Within PBEsol+D3(BJ), rutile magnesium fluoride is found to have a volume of 10.7 Å³/atom. In experiments on MgF2 (P42/mnm), the volume is 10.73 Å³/atom (diffraction).
Within PBE, MgO (magnesium oxide) in Fm-3m is found to have a calculated widest gap near the Fermi level of 4.726 eV and a calculated gap between filled and empty levels of 4.726 eV. As measured, it has a band gap of 7.8 eV (direct).